DFT results

- Mo3Te4 (R-3), -2% uniaxial strain along [0001]: HISS V/N 25.5 Å³/atom [observed: unstrained Mo3Te4 (R-3): volume = 24.94 Å³/atom (293 K, diffraction)]